Simulation summary

ZnSe; rVV10; TO(Γ) frequency 193 1/cm [measured: zone-centre TO phonon = 210 cm⁻¹ (zincblende, 300 K)]
monoclinic LaPO4, based on the r2SCAN crystal structure; RPA; formation energy from the elements -3.26 eV/atom [measured: formation enthalpy = -1994 kJ/mol (powder, 298 K, oxide melt solution calorimetry)]
brownmillerite Ca2Fe2O5; PBE0; G (polycrystalline average) 62.2 GPa; polycrystalline Young's modulus E 162 GPa; polycrystalline Poisson's ratio ν 0.304; c11 217 GPa; c12 94.1 GPa; c13 93.1 GPa
RbPb2Br5 (space group I4/mcm, No. 140), structure relaxed with r2SCAN+rVV10; HSE06 with spin-orbit coupling; calculated minimum direct band gap 3.34 eV [measured: optical gap = 3.42 eV (polarized optical absorption edge)]
KAl3(SO4)2(OH)6 (space group R-3m); HSEsol; characteristic Debye temperature Θ 673 K
Tl2Hg3Te4 (space group C2/c, No. 15); r²SCAN+D4; average volume per atom 33.6 Å3/atom [measured: volume = 31.42 Å³/atom (293 K, diffraction)]
FeSi-type CoSi; BLYP; average volume per atom 11.4 Å3/atom
Fe2TiO4 (space group Imma, No. 74); PBEsol; lattice parameter a 5.757 Å; unit-cell edge length b 5.967 Å; c lattice constant 8.416 Å
antifluorite Na2S, based on the r2SCAN crystal structure; AFQMC; cohesive energy (Ec) 3.05 eV/atom [measured: cohesive energy = 2.94 eV per atom (heats of formation)]
Ag; LAK; average volume per atom 19.3 Å3/atom [measured: volume = 17.05 Å³/atom (293 K, diffraction)]
antifluorite Na2Te; optB86b-vdW; formation energy from the elements -0.95 eV/atom [measured: formation enthalpy = -84 kcal/mol, or -1.21 eV/atom (298 K)]
NdGaO3 (space group Pnma, No. 62); r²SCAN+D4; average volume per atom 11.5 Å3/atom [measured: volume = 11.44 Å³/atom (diffraction)]
sphene (CaTiSiO5) (space group C2/c, No. 15); r²SCAN+D3; calculated energy band gap 3.50 eV
rutile ZnF2 (space group P42/mnm, No. 136); BEEF-vdW; lattice parameter a 4.832 Å; c lattice constant 3.197 Å [measured: a = 4.703, c = 3.134 Å (rutile)]
stannite-type Cu2CdSnSe4; rVV10; lattice parameter a 5.951 Å; c lattice constant 11.676 Å [measured: a = 5.826 Å (tetragonal)]
CsLu7Se11 (space group Cmce); r²SCAN; average volume per atom 28.5 Å3/atom [measured: volume = 28.19 Å³/atom (293 K, diffraction)]